SnSi5C6 [P3m1], -3.6% biaxial strain in the (10-10) plane, other dimensions held; DFT-PBEsol; mean distance to the nearest neighbour: 1.850 Å; shortest distance from Sn to its first shell of neighbours: 2.004 Å; longest distance from Sn to its first shell of neighbours: 2.110 Å
HgCd$_2$Mg$_2$Se$_5$ [No. 156], (11$\bar{2}$0) biaxial strain, ε = -1.5%; DFT-PBE; strain normal to the (11-20) plane: 1.632 %
Al$_4$Se$_3$S, isolated sheet; HSE06@PBE; calculated smallest direct gap: 2.895 eV
lithium nitridoferrate(III) [No. 72], +1% strain along [010], no Poisson relaxation; DFT-PBEsol; mean distance to the nearest neighbour: 1.979 Å; shortest distance from N to its first shell of neighbours: 1.891 Å; longest distance from N to its first shell of neighbours: 2.151 Å
In$_3$Sb [No. 25], (100) biaxial strain, ε = -2.4%; DFT-r2SCAN; calculated band gap: 0.00 eV
TaWS$_3$Se, isolated sheet; DFT-PBEsol; mean distance to the nearest neighbour: 2.433 Å; height between the outermost atoms: 3.266 Å; lattice constant a: 3.264 Å; lattice constant b: 5.659 Å; mean distance from the Ta site to its 6 nearest neighbours: 2.466 Å
CuPt$_2$Co$_5$ [No. 156], (0001) biaxial strain, ε = +1.5%; DFT-r2SCAN; density of states within about 0.2 eV of the Fermi level: 0.847 states/eV per atom; spin polarisation near the Fermi level: -65.94 %; largest spin moment on one atom: 2.083 μB
Ag$_2$H$_2$PCl [No. 38]; PBE+D3 (remark: doubtful: it includes the strain energy of another functional's geometry); energy of formation: 0.05 eV per atom
Ga$_6$N$_3$P$_2$As [No. 156], (0001) biaxial strain, ε = +2.4%; DFT (LDA); density of states within about 0.4 eV of the Fermi level: 0.069 states/eV per atom
AlB5N4Sb2 [Cm]; PET-OMAD-S (machine-learned potential); energy of formation: -0.35 eV per atom
akimotoite (magnesium metasilicate), (0001) biaxial strain, ε = -1.5%; DFT-PBEsol; volume: 8.6 Å³ per atom [measured: unstrained MgSiO3 (R-3): volume 8.75 Å³/atom (diffraction)]
Ni$_5$Co$_3$B$_4$ [No. 38], at p = 6 GPa; DFT-PBE; volume: 8.5 Å³ per atom
Cu$_6$Au [No. 166], -1.5% strain along [0001], no Poisson relaxation; DFT-PBEsol (remark: doubtful); uniaxial stress, positive in tension: -4.113 GPa
PtCo$_2$Fe$_3$ [No. 123]; DFT-PBEsol; density of states within about 0.4 eV of the Fermi level: 0.987 states/eV per atom; spin polarisation near the Fermi level: -49.08 %; largest spin moment on one atom: 2.738 μB
MnFePtCo5 [Pmmm], -1.2% uniaxial strain along [001]; SevenNet-0 (machine-learned potential); volume: 11.6 Å³ per atom
Co$_3$Pd$_2$ [No. 166], (001) biaxial strain, ε = +0.8%; DFT-PBEsol; lattice constant a: 2.630 Å; lattice constant c: 31.12 Å; density: 10.41 g/cm³; mean distance to the nearest neighbour: 2.518 Å; shortest distance from Co to its first shell of neighbours: 2.395 Å; longest distance from Co to its first shell of neighbours: 2.633 Å
SnSeTe, isolated sheet, in-plane strain: +2.4%, biaxial; PW91; density of states within about 0.2 eV of the Fermi level: 0.298 states/eV per atom; mean in-plane stress, positive in tension: 1.212 N/m
GaScO$_3$ [No. 155]; DFT-HSE06; calculated band gap: 5.69 eV
1T-palladium ditelluride, (0001) biaxial strain, ε = +1.6%; SCAN; density of states within about 0.2 eV of the Fermi level: 0.457 states/eV per atom; mean Fermi velocity: 7.166 10⁵ m/s
AlFeMnAs [No. 4], +2% uniaxial strain parallel to [100]; DFT-PBE; net moment: 0.77 μB per atom
zinc-blende aluminium phosphide, at p = 6 GPa; r2SCAN+D3(BJ) (remark: without LO-TO splitting); top optical phonon: 478 cm⁻¹ [measured: AlP (zincblende, F-43m) at ambient pressure: zone-centre TO phonon 439.4 cm⁻¹ (single crystal)]
In$_4$AsPN$_2$ [No. 111]; DFT-PBEsol; volume: 20.6 Å³ per atom
BiAsSe$_2$Te, isolated sheet; DFT-PBE; electron affinity: 4.95 eV
Sn$_4$Cu$_2$AuCo [No. 10]; DFT-PBEsol; volume: 18.8 Å³ per atom
Si$_2$GeSn [No. 115], -3% uniaxial strain parallel to [001]; GFN1-xTB (tight binding); energy relative to the unstrained cell: 3.691 meV/atom; uniaxial stress, positive in tension: -1.553 GPa
B20 cobalt monosilicide, (001) biaxial strain, ε = +0.5%; PET-OMat-S (machine-learned potential); lowest optical phonon at the zone centre (negative if imaginary): 176.2 cm⁻¹
TaMo3S8 [P-6m2], +4.5% uniaxial strain along [0001]; GFN1-xTB (tight binding) (remark: doubtful: it relaxed to a cell whose proportions differ from the given one's by over 8%); density of states within about 0.4 eV of the Fermi level: 0.203 states/eV per atom; energy relative to the unstrained cell: 7.179 meV/atom; uniaxial stress, positive in tension: 2.531 GPa
Zr2SiN4 [Pm]; B3LYP; calculated band gap: 3.39 eV
NiTiGeSi [No. 6]; optB88-vdW; density of states within about 0.2 eV of the Fermi level: 0.600 states/eV per atom
gamma′-Fe4C [Pm-3m]; PET-OMat-S (machine-learned potential); lowest optical phonon at the zone centre (negative if imaginary): 138.3 cm⁻¹
Au$_6$AgRbS$_4$ [No. 8]; DFT-PBEsol (remark: doubtful: it includes the strain energy of another functional's geometry); energy of formation: -0.03 eV per atom
SnSi$_4$C$_5$ [No. 156], -1% uniaxial strain parallel to [1$\bar{1}$00]; DFT-PBE; mean electron mass: 0.37 electron masses